{"formula": "orthorhombic Sb2O3", "sg": "Pccn, No. 56", "xc": "DFT (PBE)", "volume [Å³/atom]": 17.9, "experiment": "volume = 16.50 Å³/atom (diffraction)"}
{"formula": "Ga2AlN3", "sg": "P3m1", "xc": "PET-OMAD-S (machine-learned potential)", "volume [Å³/atom]": 11.1}
{"formula": "tetragonal SnSiO4", "sg": "P-421m, No. 113", "xc": "HSEsol", "computed smallest direct gap [eV]": 3.510}
{"formula": "orthorhombic MoAg", "sg": "Cmmm, No. 65", "case": "-2% (100) biaxial strain", "xc": "DFT (PBEsol)", "density of states within about 0.2 eV of the Fermi level [states/eV per atom]": 0.725, "mean Fermi velocity [10⁵ m/s]": 5.511}
{"formula": "cubic CuIn5S8", "sg": "F-43m, No. 216", "xc": "DFT (PBEsol)", "density [g/cm³]": 4.892, "mean distance to the nearest neighbour [Å]": 2.457, "lattice constant a [Å]": 10.67, "mean distance from the Cu site to its 4 nearest neighbours [Å]": 2.327, "experiment": "Cu0.5In2.5S4 (alloy, spinel, Fd-3m): density = 4.85 g/cm³ (X-ray density)"}
{"formula": "CaCo2Ge2O8", "sg": "Cc", "xc": "r2SCAN meta-GGA", "largest spin moment on one atom [μB]": 2.990}
{"formula": "cubic Cu2O", "sg": "Pn-3m, No. 224", "case": "+0.75% [001] uniaxial strain", "xc": "LDA+U", "remark": "without LO-TO splitting", "highest zone-center phonon frequency [cm-1]": 687, "experiment": "unstrained Cu2O (Pn-3m): highest zone-centre phonon = 637 cm⁻¹ (Γ4- (Γ15-) mode)"}
{"formula": "Hg2Ta2O7 pyrochlore", "xc": "DFT (PBEsol)", "density [g/cm³]": 10.13, "mean distance to the nearest neighbour [Å]": 2.053, "lattice constant a [Å]": 10.47, "mean distance from the Hg site to its 2 nearest neighbours [Å]": 2.267}
{"formula": "cubic InGe", "sg": "F-43m, No. 216", "xc": "DFT (PBE)", "density of states within about 0.2 eV of the Fermi level [states/eV per atom]": 0.671, "mean Fermi velocity [10⁵ m/s]": 6.930}
{"formula": "orthorhombic NbAlB4", "sg": "Pmmm, No. 47", "case": "+2.4% (100) biaxial strain", "xc": "DFT (PBE)", "density of states within about 0.2 eV of the Fermi level [states/eV per atom]": 0.225, "energy relative to the unstrained cell [meV/atom]": 16.18, "mean in-plane stress, positive in tension [GPa]": 11.65}
{"formula": "tetragonal Os2Si3", "sg": "P-4c2, No. 116", "xc": "DFT (PBEsol)", "formation energy [eV/atom]": -0.48, "experiment": "Os2Si3 (Pbcn): formation enthalpy = -49.5 kcal/mol (298 K)"}
{"formula": "trigonal Al3As2Sb", "sg": "P3m1, No. 156", "case": "fixed Ga3As2Sb cell", "xc": "DFT (PBEsol)", "bulk modulus [GPa]": 68}
{"formula": "alpha-Sn", "sg": "Fd-3m", "xc": "DFT (PBEsol)", "volume [Å³/atom]": 34.8, "experiment": "volume = 34.19 Å³/atom (diffraction)"}
{"formula": "KBS2", "sg": "R3m", "xc": "DFT (PBEsol)", "volume [Å³/atom]": 19.4, "experiment": "KBS2 (R-3c): volume = 24.41 Å³/atom (diffraction)"}
{"formula": "In5YN6", "sg": "P31m", "xc": "PET-MAD-S 1.6 (machine-learned potential)", "formation energy [eV/atom]": -0.38}
{"formula": "hexagonal HfFeGe", "sg": "P-62m, No. 189", "case": "-3% (10-10) biaxial strain", "xc": "rev-vdW-DF2", "computed band gap [eV]": 0.00}
{"formula": "monoclinic VSe4", "sg": "C2/c, No. 15", "xc": "DFT-LDA", "volume [Å³/atom]": 21.3}
{"formula": "tetragonal SrCo2ZrO6", "sg": "P4/mmm, No. 123", "xc": "DFT (PBE)", "remark": "doubtful: it includes the strain energy of another functional's geometry", "formation energy [eV/atom]": -2.01}
{"formula": "orthorhombic NbZr3O8", "sg": "Pmm2, No. 25", "xc": "DFT (PBEsol)", "remark": "doubtful: it includes the strain energy of another functional's geometry", "formation energy [eV/atom]": -3.22}
{"formula": "monoclinic GaAl7As4Sb4", "sg": "Cm, No. 8", "case": "-1.5% (100) biaxial strain", "xc": "DFT (PBEsol)", "longest distance from As to its first shell of neighbours [Å]": 2.493, "strain normal to the (100) plane [%]": 0.742}
{"formula": "trigonal InGa4AlN6", "sg": "P3m1, No. 156", "xc": "HSE06@PBE", "computed band gap [eV]": 2.19}
{"formula": "In7AlP6As2", "sg": "Pm", "xc": "DFT-LDA", "density [g/cm³]": 4.906, "mean distance to the nearest neighbour [Å]": 2.486, "lattice constant a [Å]": 7.126, "lattice constant b [Å]": 4.123, "lattice constant c [Å]": 13.65, "β of the conventional cell [°]": 100.0}
{"formula": "hexagonal Co2In2O5", "sg": "P63/mmc, No. 194", "xc": "r2SCAN meta-GGA", "largest spin moment on one atom [μB]": 2.670}
{"formula": "hexagonal WMoSe4", "sg": "P-6m2, No. 187", "case": "+1.5% (0001) biaxial strain", "xc": "GFN1-xTB (tight binding)", "energy relative to the unstrained cell [meV/atom]": 4.767, "mean in-plane stress, positive in tension [GPa]": 2.539}